| Formula | Symmetry | Case | Method | Remark | Work function φ [eV] | measured |
|---|---|---|---|---|---|---|
| (100) Hf2IrSi2 surface | P4/mbm | 9.3 Å thin film | rev-vdW-DF2 | - | 4.21 | - |
| TaW2S4Se2 | - | freestanding sheet | r2SCAN | doubtful | 5.46 | - |
| V2WFe | Fm-3m | (110) surface, 10.4 Å film | r2SCAN | doubtful | 4.72 | - |
| In2AlNAs2 | I-4m2 | (100) surface, 7.9 Å film | optPBE-vdW | - | 4.90 | - |
| Co6BSn2 | Fm-3m | (111) surface, 8.6 Å film | HSE06 | doubtful | 4.16 | - |
| (110) Ni3Cu7 surface | C2/m | 10.2 Å thin film | HSE06 | - | 4.43 | - |
| (10-11) Ni3In2 surface | P63/mmc | 8.5 Å thin film | HSE06 | - | 4.26 | - |
| ScAg8 | I4/mmm | (110) surface, 6.1 Å film | r2SCAN | - | 4.24 | - |
| (001) TaSn surface | P213 | 8.1 Å thin film | optB88-vdW | - | 4.40 | - |
| (110) Rh5NiAl4 surface | P4/mmm | 8.4 Å thin film | HSE06 | - | 4.63 | - |
| (100) BaIn3Bi surface | I4mm | 9.8 Å thin film | HISS | doubtful: the cells may differ in a second way, such as a distortion that only some of them made, so their differences needn't come from the stated change | 3.76 | - |
| HfNb2MoC4 | C2/m | (010) surface, 6.3 Å film | optB88-vdW | - | 4.22 | - |
| Sc4PdIn3 | - | (110) film, about 9 Å thick (on the ordered crystal's own axes), with Ga for the outermost In | PBEsol | - | 3.63 | - |
| Ca2CuF8 | C2/m | (100) surface, 13.3 Å film | r2SCAN | - | 7.37 | - |
| LiFeN | Pmn21 | (100) surface, 5.7 Å film | LDA | - | 3.43 | - |
| (010) Hf3PTe3 surface | P21/m | 7.6 Å thin film | MVS | - | 4.06 | - |
| (100) LaRhNiSnAs surface | P4/nmm | 8.6 Å thin film | HSE06 | - | 4.06 | - |
| (100) CoIn2 surface | Fddd | 7.7 Å thin film | HISS | doubtful: the cells may differ in a second way, such as a distortion that only some of them made, so their differences needn't come from the stated change | 3.99 | - |
| ZrTiN2 | I41/amd | (001) surface, 4.4 Å film | HSE06 | doubtful | 2.28 | - |
| (110) PdCrO4 surface | I41md | 8.9 Å thin film | optB88-vdW | - | 6.45 | - |
| Sr4Mg3 | - | (110) thin film, around 9 Å in thickness | PBEsol | - | 2.77 | - |
| (110) Ta2CN surface | Cmc21 | 4.1 Å thin film | PBEsol | - | 3.24 | - |
| (11-20) V4AgGaC2 surface | P-6m2 | 5.8 Å thin film | PBEsol | - | 3.89 | - |
| (101) NiAlNO surface | P4/nmm | 15.6 Å thin film | r2SCAN | - | 4.14 | - |
| Ba3SnN | P63/mmc | (11-20) surface, 7.6 Å film | r2SCAN | - | 2.18 | - |
| (010) Ru2CuAl3 surface | Cmmm | 6.2 Å thin film | HSE06 | doubtful | 4.74 | - |
| (100) Rh2CoSe6 surface | C2/m | 9.1 Å thin film | r2SCAN | - | 5.05 | - |
| (11-20) CrTi2ZrN4 surface | R3m | 7.6 Å thin film | BLYP | - | 2.60 | - |
| TaNbSn | I4mm | (100) surface, 3.5 Å film | PBEsol | - | 3.99 | - |
| (001) Au5Ag2In3 surface | C2/c | 7.7 Å thin film | SOGGA | - | 4.47 | - |
| (11-20) bcc V surface | - | 10.7 Å thin film | r2SCAN | - | 4.88 | V (Im-3m): work function = 4.3 eV |
| Ba2ScO4 | I4/mmm | (100) surface, 6.2 Å film | HSE03 | - | 4.86 | - |